Crystal	Space group	Theory	Volume [Å³ per atom]	experiment
NaLi2MoF6	R3	r2SCAN+U	11.4	-
LaZn2Al2	I4/mmm	GGA-PBE	20.1	volume = 20.29 Å³/atom (diffraction)
potassium metaantimonate	P-31m, No. 162	r²SCAN	16.6	KSbO3 (R-3): volume = 15.11 Å³/atom (diffraction)
cubic cesium manganese fluoride	-	r2SCAN+U+rVV10	16.0	-